Simulation summary

Al4In2P5Sb [P3m1]
functional: PET-OMAD-S (machine-learned potential)
lowest optical phonon at the zone centre (negative if imaginary): 35.62 cm⁻¹
mean lattice thermal conductivity at 300 K: 16.24 W/(m K)
lattice thermal conductivity across the c axis at 300 K: 20.23 W/(m K)
lattice thermal conductivity along the c axis at 300 K: 8.277 W/(m K)
mean lattice thermal conductivity at 300 K with a single isotope of each element: 16.30 W/(m K)

CsHO [Cmc21], under biaxial strain of +3% in the (001) plane, other dimensions fixed
functional: DD-r²SCANH
computed band gap: 7.31 eV

ZnCuLa4 [P4/mmm]
functional: DFT (PBEsol)
formation energy: -0.11 eV per atom

GaGeBi [R-3m]
functional: DFT (PBEsol)
density of states within about 0.2 eV of the Fermi level: 0.185 states/eV per atom
shear modulus (Hill average): 20.85 GPa
Young's modulus (Hill average): 54.50 GPa
elastic constant C11: 73.34 GPa
elastic constant C12: 34.90 GPa
elastic constant C13: 29.36 GPa

ordered AlAs0.4Sb0.6 [I-4m2], +1% biaxial strain parallel to (001)
functional: DFT (r2SCAN)
lowest optical phonon at the zone centre (negative if imaginary): 58.22 cm⁻¹
mean lattice thermal conductivity at 300 K: 38.54 W/(m K)
lattice thermal conductivity across the c axis at 300 K: 45.22 W/(m K)
mean lattice thermal conductivity at 300 K with a single isotope of each element: 39.67 W/(m K)

Al2Ga3N3P2 [R3m]
functional: HISS
computed band gap: 0.00 eV

ordered Mg0.5Cd0.5GeAs2 [I-4]
functional: SCAN
mean electron effective mass: 0.05 electron masses

Ni3MnS4 [P-43m]
functional: hybrid DFT (HSE06)
computed band gap: 0.00 eV

Sc4Pb3O9 [R-3]
functional: r²SCAN+rVV10
formation energy: -2.82 eV per atom

B20 RuGe [P213], +0.75% biaxial strain in the (111) plane
functional: hybrid DFT (HSE06)
volume: 14.2 Å³ per atom

NiAs-type NbS [P63/mmc], +2% uniaxial strain along [1-100]
functional: DFT (PBEsol)
density of states within about 0.2 eV of the Fermi level: 0.641 states/eV per atom
mean Fermi velocity: 5.264 10⁵ m/s
energy relative to the unstrained cell: 2.663 meV/atom
uniaxial stress, positive in tension: 3.233 GPa

BaS3 [P-421m], +1% biaxial strain parallel to (001)
functional: DFT (PBEsol)
volume: 24.1 Å³ per atom
expt.: unstrained BaS3 (P21212): volume = 24.16 Å³/atom (diffraction)

CaMnF6 [R-3], +0.5% biaxial strain in the (0001) plane
functional: DFT (PBEsol)
largest spin moment on one atom: 2.478 μB
energy relative to the unstrained cell: 0.021 meV/atom
mean in-plane stress, positive in tension: 0.059 GPa

Rb2PoBr6 [I4/m]
functional: DFT (r2SCAN)
volume: 36.8 Å³ per atom

AgBC4P2N2 [Cmm2]
functional: DFT (r2SCAN)
computed smallest direct gap: 3.541 eV

ordered Cs1.5Rb0.5Te [P-4m2]
functional: PET-MAD-S 1.6 (machine-learned potential)
volume: 57.5 Å³ per atom

γ-Ge3N4 [Fd-3m], +1% uniaxial strain along [001]
functional: PET-OMAD-S (machine-learned potential)
lowest optical phonon at the zone centre (negative if imaginary): 144.3 cm⁻¹

ordered In0.6Ga0.4As0.8Sb0.2 [R3m], +2% biaxial strain parallel to (0001)
functional: DFT (r2SCAN)
strain normal to the (0001) plane: -1.023 %

GaInNAs [Pmn21]
functional: DFT (r2SCAN)
lattice constant a: 3.778 Å
lattice constant b: 7.472 Å
lattice constant c: 5.310 Å
density: 6.058 g/cm³
mean distance to the nearest neighbour: 2.121 Å
shortest distance from Ga to its first shell of neighbours: 1.940 Å

MgCd3S2Te2 [Cm]
functional: DFT (PBEsol)
lowest optical phonon at the zone centre (negative if imaginary): 30.55 cm⁻¹

ZnMnP2O7 [C2]
functional: DFT (PBEsol)
volume: 11.0 Å³ per atom

WPbF6 [R-3]
functional: DFT (r2SCAN)
remark: without LO-TO splitting
highest zone-center phonon frequency: 568 cm⁻¹

CdGa2O4 [P-42m], +2.4% biaxial strain in the (001) plane
functional: DFT (PBEsol)
remark: without LO-TO splitting
highest zone-center phonon frequency: 651 cm⁻¹

ordered Si0.5Ge0.125Sn0.375 [Pmm2], under biaxial strain of +1.6% in the (010) plane, other dimensions fixed
functional: GFN1-xTB (tight binding)
remark: without LO-TO splitting
highest zone-center phonon frequency: 451 cm⁻¹